Calculated properties

Within r²SCAN, a vanadium-on-Hf substitution in NaBiHf2O6 in C2/m, monoclinic (on 1 of 6 sublattice sites) is found to have a theoretical widest DOS gap near the Fermi level EF of 1.834 eV and a theoretical occupied-unoccupied gap of 1.834 eV.
Within TPSSh, a Ti-on-Ge substitution in GeAs2Te4 in R-3m, rhombohedral (on 1 of 4 sublattice sites) (remark: doubtful: the moment doesn't fit the electron count, so bands are partly filled on this k-mesh) is found to have a theoretical widest DOS gap near the Fermi level EF of 0.277 eV, a theoretical occupied-unoccupied gap of 0.000 eV, a total spin moment per cell of 1.5 μB and a largest local magnetic moment (spin contribution) of 1.050 μB.
Pd substituting for Mg in chalcopyrite MgSiAs2 in I-42d (1 in 16) was studied in DD-RSH-CAM (remark: doubtful), where its theoretical widest DOS gap near the Fermi level EF equals 1.208 eV. Experiment gives undoped MgSiAs2 (I-42d) a band gap of 1.83 eV.
A Se-on-Te substitution in Cu2ZnSiS2Te2 in C2, monoclinic (on 1 of 8 sublattice sites) was studied in r²SCAN, where its theoretical widest DOS gap near the Fermi level EF equals 1.061 eV and its theoretical occupied-unoccupied gap equals 1.061 eV.
Within HSE06, a Ru-on-Sn substitution in ilmenite cadmium metastannate (on 1 of 8 sublattice sites) (remark: doubtful) is found to have a theoretical widest DOS gap near the Fermi level EF of 1.252 eV. Experimentally, undoped CdSnO3 (ilmenite, R-3) has a band gap of 3.07 eV.
Within r²SCAN, a Zr-on-Al substitution in 3C-aluminum nitride (on 1 of 27 sublattice sites) is found to have a theoretical widest DOS gap near the Fermi level EF of 3.740 eV and a theoretical occupied-unoccupied gap of 0.000 eV. When undoped AlN (zincblende, F-43m) is measured, the band gap is 5.34 eV.
Within OFR2, a Sb-on-Pb substitution in TiPdPb in F-43m, cubic (on 1 of 8 sublattice sites) is found to have a theoretical widest DOS gap near the Fermi level EF of 0.431 eV and a theoretical occupied-unoccupied gap of 0.000 eV.
Within HSE06, Cd2Hg2ZnS5 in I-4m2, tetragonal is found to have a theoretical widest DOS gap near the Fermi level EF of 1.526 eV and a theoretical occupied-unoccupied gap of 1.526 eV.
Within r²SCAN, a neutral Hg-on-S antisite defect (site 1 of 4) in Hg2Zn5S4Se3 in Cm, monoclinic (42 atoms per supercell) is found to have a theoretical widest DOS gap near the Fermi level EF of 0.203 eV and a theoretical occupied-unoccupied gap of 0.000 eV.
Within DSH, barium chromate in I41/a, tetragonal is found to have a theoretical widest DOS gap near the Fermi level EF of 6.088 eV and a theoretical occupied-unoccupied gap of 6.088 eV. In experiments on BaCrO4 (Pnma), the band gap is 2.6 eV.
Within vdW-DF-cx, a Br-on-O substitution (site 3 of 9) in Cu3Mo2O9 in P-1, triclinic (on 1 of 18 sublattice sites) (remark: doubtful: the cells may be in different spin or electronic states, so their differences needn't come from the stated change) is found to have a theoretical widest DOS gap near the Fermi level EF of 0.920 eV and a theoretical occupied-unoccupied gap of 0.000 eV.
Within PBEsol, a Se-on-F substitution in SrCuSF in P4/nmm, tetragonal (on 1 of 8 sublattice sites) is found to have a theoretical widest DOS gap near the Fermi level EF of 1.529 eV and a theoretical occupied-unoccupied gap of 0.000 eV. When undoped SrCuSF (P4/nmm) is measured, the band gap is 3.1 eV.
A Bi-on-Sb substitution in Ga4SnSb2Se in I-42m, tetragonal (on 1 of 10 sublattice sites) was studied in HSE06 (remark: doubtful), where its theoretical widest DOS gap near the Fermi level EF equals 0.459 eV and its theoretical occupied-unoccupied gap equals 0.459 eV.
Within PBEsol, a Na-on-Sr substitution in perovskite strontium stannate in Pnma, orthorhombic (on 1 of 8 sublattice sites) is found to have a theoretical widest DOS gap near the Fermi level EF of 2.027 eV and a theoretical occupied-unoccupied gap of 0.000 eV. When undoped SrSnO3 (orthorhombic, Pnma) is measured, the optical gap is 3.88 eV (powder, UV-Vis reflectance).
Pb substituting for Ga in Cu2Ga2Se3Te in C2 (1 in 8) was studied in r²SCAN, where its theoretical widest DOS gap near the Fermi level EF equals 0.315 eV and its theoretical occupied-unoccupied gap equals 0.000 eV.
Within HSE06, a neutral missing Zn atom in LiNbO3-type ZnPbO3 (40 atoms per supercell) is found to have a theoretical widest DOS gap near the Fermi level EF of 0.237 eV, a theoretical occupied-unoccupied gap of 0.201 eV, a total spin moment per cell of 2 μB and a largest local magnetic moment (spin contribution) of 0.241 μB.
Within HSE06, a Sb-on-P substitution (next to 3 B) in Al2B3P4As in R3m, rhombohedral (on 1 of 16 sublattice sites) is found to have a theoretical widest DOS gap near the Fermi level EF of 1.211 eV and a theoretical occupied-unoccupied gap of 1.211 eV.
Ti substituting for Cd in zinc-blende CdSe in F-43m (1 in 16) was studied in HSE03, where its theoretical widest DOS gap near the Fermi level EF equals 1.093 eV, its theoretical occupied-unoccupied gap equals 0.331 eV, its total spin moment per cell equals 2 μB and its largest local magnetic moment (spin contribution) equals 1.655 μB. When undoped CdSe (zincblende, F-43m) is measured, the band gap is 1.7 eV (300 K).
An Ag-on-Zn substitution in Hg4ZnSe5 in I-4m2, tetragonal (on 1 of 5 sublattice sites) was studied in HISS, where its theoretical widest DOS gap near the Fermi level EF equals 0.539 eV and its theoretical occupied-unoccupied gap equals 0.000 eV.
Mo substituting for Hf in cotunnite HfO2 in Pnma (1 in 8) was studied in r²SCAN, where its theoretical widest DOS gap near the Fermi level EF equals 1.740 eV and its theoretical occupied-unoccupied gap equals 1.740 eV. As measured, undoped HfO2 (phase not stated) has a band gap of 6.0 eV.
Within vdW-DF-cx, B4PAs2Sb in Pmm2, orthorhombic is found to have a theoretical widest DOS gap near the Fermi level EF of 0.544 eV and a theoretical occupied-unoccupied gap of 0.544 eV.
A Sb-on-Mg substitution in MgCd2Hg2S5 in I-4m2, tetragonal (on 1 of 5 sublattice sites) was studied in LDA, where its theoretical widest DOS gap near the Fermi level EF equals 0.656 eV and its theoretical occupied-unoccupied gap equals 0.000 eV.
Within B3PW91, indium sulfide in Fddd, orthorhombic is found to have a theoretical widest DOS gap near the Fermi level EF of 2.203 eV and a theoretical occupied-unoccupied gap of 2.203 eV. When In2S3 (beta, tetragonal, I41/amd) is measured, the band gap is 2.0 eV (single crystal, optical absorption).
SnSi4Ge5 in Imm2, orthorhombic was studied in PBEsol, where its theoretical widest DOS gap near the Fermi level EF equals 0.221 eV and its theoretical occupied-unoccupied gap equals 0.221 eV.